First-principles data

(01-18)-oriented Ti3Ru4Si surface (R-3m, No. 166) | DFT (r2SCAN) | γ_surf: 2.75 J/m^2
(100)-oriented Ni20AlB14 surface (Fm-3m, No. 225), ISPIN = 1 | DFT (r2SCAN) | E_vac − EF: 5.42 eV
Sr3B2S6 (C2/c, No. 15) | DFT (r2SCAN) | m*_DOS,e: 3.11 m0 | DOS effective mass md* for holes: 3.93 m0 | minimum interband spacing to the next-higher band over near-edge electron states: 0.00 eV | smallest principal value of the conduction-band effective mass tensor: 1.19 m0 | maximum directional electron effective mass: 6.34 m0 | energy of the lowest opposite-spin conduction state above the conduction band minimum: 0.00 eV
Ag2In2SiS6 (Cc, No. 9), Co_{i} | the study of a defect in DD-RSH-CAM (with r2SCAN's lattice and size correction) | DD-RSH-CAM donor ionization energy: 0.15 eV | depth of the deepest CTL from the closest band edge (DD-RSH-CAM functional): 0.24 eV
As2TeSe2 (C2/m, No. 12) | HSE06+D3 (remark: relaxed again to an a axis 8% shorter than its try's) | Heyd–Scuseria–Ernzerhof (HSE06) bulk modulus B: 37 GPa | shear modulus calculated with the HSE06 hybrid functional: 28 GPa | elastic modulus E at the HSE06 level: 68 GPa
perovskite DyVO3 | DFT (r2SCAN) | ΔHf: -3.33 eV per atom
CaLa5S8 (I-4, No. 82) | r2SCAN+rVV10 | rigidity modulus: 37 GPa | E-modulus: 95 GPa
L21 Co2ZrSn | DFT (r2SCAN) | rigidity modulus: 88 GPa | E-modulus: 222 GPa
Ba2CoWO6 (Fm-3m) | r2SCAN+U | crystallographic density Dx: 7.59 g/cm³ | E_compound − E_competing phases: -44 meV/atom
(101)-oriented TiNiSi-type MnCoSi surface | DFT (r2SCAN) (remark: on (101), nearest to Co) | activation barrier Ea for dissociative adsorption of H2(g) calculated with the r2SCAN functional: 0.1 eV | r2SCAN saddle-point energy for H2 dissociation: 0.10 eV
Cu6ZnGe (P-6m2, No. 187) | r2SCAN+rVV10 | elongation of the Wulff shape: 1.07 | flatness of the equilibrium crystal shape: 1 | dominant facet family's share of the equilibrium crystal shape (ECS) area: 40 % | weighted surface energy γ̄ (Wulff shape): 1.546 J/m^2 | formation energy of a 5 nm nanoparticle: 0.111 eV per atom | sphericity (Wulff construction): 0.94
ScMg2Cu (I4/mmm, No. 139) | DFT (r2SCAN) | ΔHf: -0.13 eV per atom
BiSc7In24S48 (R3, No. 146) | hybrid DFT (HSE06) | ΔHf: -0.94 eV per atom
(103)-oriented Ac2BiO2 surface (I4/mmm, No. 139) | DFT (r2SCAN) | E_vac − EF: 2.63 eV
Ca2AuSi3 (Fmmm), (111) surface | DFT (r2SCAN) | E_vac − EF: 3.52 eV
TiSiO4 (F-43m, No. 216) | r2SCAN+rVV10 | mean atomic volume: 20.4 Å³/atom
Cu27Se20 (P-4) | r2SCAN+rVV10 | crystallographic density Dx: 6.42 g/cm³ | E_compound − E_competing phases: 19 meV/atom | E_coh per atom: 3.69 eV per atom | total DOS at the Fermi energy: 0.58 per eV per atom
GaAlO3 (R32, No. 155) | TASK | calculated difference between the minimum direct gap and the fundamental gap with the TASK functional: 0.16 eV
(001)-oriented CoNi3Si4 surface (P21/m, No. 11), ISPIN = 1 | RPBE | E_vac − EF: 4.43 eV
HfZr4N (C2/c), (111) surface | DFT (r2SCAN) | E_vac − EF: 3.57 eV
(11-21)-oriented YRu3Si2 surface (P6/mmm, No. 191) | DFT (PBEsol) | E_vac − EF: 4.74 eV
Zr2TiN2 (C2/m, No. 12) | r2SCAN+rVV10 | mean atomic volume: 13.4 Å³/atom
Gd4Si2O7Se3 (I41/amd, No. 141) | DFT (r2SCAN) | ΔHf: -3.06 eV per atom
MnP-type RhAs | DFT (PBEsol) | mean atomic volume: 15.3 Å³/atom [observed: volume = 15.09 Å³/atom (diffraction)]